Within SCAN, a sheet of GeTaVS6 (+6% uniaxial strain in its plane, at right angles to a shortest lattice vector) is found to have a calculated minimum direct band gap of 0.295 eV.
In the lab, BiNaS2 (alloy, Fm-3m) shows a band gap of 1.4 eV (nanostructure, optical absorption). BiNaS2 (I41/amd) (+1% equibiaxial strain in (001)) was studied in LAK, where its calculated minimum direct band gap equals 1.439 eV.
ordered Sc0.5Al0.5N (R-3m) was studied in r2SCAN meta-GGA, where its calculated minimum direct band gap equals 3.003 eV.
Within LDA (VWN), NbScBa2O6 (Pmm2) is found to have a calculated minimum direct band gap of 1.313 eV.
Na2Se (P63/mmc) (on the lattice of Na2S) was studied in HSE06@PBE, where its calculated minimum direct band gap equals 2.351 eV.
When WSSe (alloy, P63/mmc) is measured, the optical gap is 1.77 eV (1 layer, micro-photoluminescence peak). Within r2SCAN+D3(BJ)-ATM, WSSe (Pm) (-3.6% equibiaxial strain in (001)) is found to have a calculated minimum direct band gap of 1.251 eV.
As measured, SrTiO3 (Pm-3m) has a smallest direct gap of 3.75 eV (cubic perovskite). Within HSE06 hybrid DFT, cubic SrTiO3 (Pm-3m) is found to have a calculated minimum direct band gap of 3.583 eV.
Within HSE06 hybrid DFT, Pb3Se2Te (Immm) is found to have a calculated minimum direct band gap of 0.885 eV.
Within GW (G₀W₀@PBEsol), Ga3PAs2 (P3m1) (+1.5% equibiaxial strain in (0001)) is found to have a calculated minimum direct band gap of 0.921 eV.
Within DFT (PBE), cubic CsPbBr3 (Pm-3m) (-2.4% uniaxial strain along [110]) is found to have a calculated minimum direct band gap of 1.725 eV.
Experiment gives NbYO4 (C2/c) an optical gap of 4.1 eV (absorbance spectrum). NbYO4 (P-4m2) was studied in HSEsol, where its calculated minimum direct band gap equals 3.458 eV.
Within HSE06@PBE, YLa3O6 (Pm) (-1% equibiaxial strain in (001)) is found to have a calculated minimum direct band gap of 5.710 eV.
Ti2PbBaO6 (P4/mmm) (-2.25% equibiaxial strain in (001)) was studied in DFT (PBE), where its calculated minimum direct band gap equals 1.975 eV.
SrBa2Si6N2O12 (P3) (12 GPa) was studied in DFT (PBEsol), where its calculated minimum direct band gap equals 5.295 eV.
ordered Zr0.25Ti0.75O2 (C222) was studied in r2SCANh, where its calculated minimum direct band gap equals 3.460 eV.
As measured, unstrained BaZr0.5Sn0.5O3 (alloy, Pm-3m) has a band gap of 4.2 eV (UV-vis diffuse reflectance at room temperature). Ba2ZrSnO6 (Fm-3m) (+3.6% shear strain between [001] and [110]) was studied in HSE06@PBE, where its calculated minimum direct band gap equals 6.051 eV.
AsCl3 (P212121) (-1% [001] uniaxial strain) was studied in HSE06@PBE, where its calculated minimum direct band gap equals 5.283 eV.
Al4P2AsSb (Pmm2) (1.5 GPa) was studied in GLLB-SC, where its calculated minimum direct band gap equals 1.336 eV.
In the lab, HfO2 (monoclinic, P21/c) shows a smallest direct gap of 5.61 eV (powder, 300 K, diffuse reflectance). Within PBE0@PBE, rutile HfO2 is found to have a calculated minimum direct band gap of 6.483 eV.
Within rev-vdW-DF2, Fe2Zr2AsI (R3m) is found to have a calculated minimum direct band gap of 0.525 eV.
In the lab, unstrained SiC (cubic, F-43m) shows a smallest direct gap of 6.0 eV (300 K). Within AM05, 4H-SiC (+4.5% (0001) biaxial strain, out-of-plane dimension fixed) is found to have a calculated minimum direct band gap of 3.050 eV.
Measurements on unstrained GeO2 (rutile, P42/mnm) find an optical gap of 5.35 eV (direct-allowed transition). Within vdW-DF-cx, GeO2 (Pa-3) (on the lattice of RuO2) is found to have a calculated minimum direct band gap of 0.408 eV.
Within HSEsol, Sn3HfO8 (I-42m) is found to have a calculated minimum direct band gap of 3.505 eV.
When Si3N4 (Fd-3m) is measured, the band gap is 5.05 eV. beta-Si3N4 was studied in HSE06@PBE, where its calculated minimum direct band gap equals 6.034 eV.
Within HSE06@PBE, H2CdGeO4 (Pm) (+0.5% equibiaxial strain in (001)) is found to have a calculated minimum direct band gap of 3.127 eV.
Within PBEsol0, SnSi2C3 (P3m1) (-2% equibiaxial strain in (0001)) is found to have a calculated minimum direct band gap of 3.307 eV.
Within HSE06@PBE, Sn2GeSiO8 (Cmmm) (-0.75% [010] uniaxial strain) is found to have a calculated minimum direct band gap of 3.329 eV.
Within PBEsol0, TiZrPb2O6 (Pmm2) is found to have a calculated minimum direct band gap of 4.389 eV.
Within r2SCAN meta-GGA, GaAlIn2P3As (Pmm2) is found to have a calculated minimum direct band gap of 1.471 eV.
Within DFT (PBE), ordered InSe0.5S0.5 (Pmn21) (-1.6% equibiaxial strain in (001)) is found to have a calculated minimum direct band gap of 1.461 eV.
In experiments on LaAlO3 (R-3c), the band gap is 5.6 eV (perovskite). Within HSE06 hybrid DFT, rhombohedral LaAlO3 (R-3c) is found to have a calculated minimum direct band gap of 5.544 eV.
ScGe2SbTe5 (P3m1) (+2% biaxial strain in the (0001) plane) was studied in DFT-LDA, where its calculated minimum direct band gap equals 0.254 eV.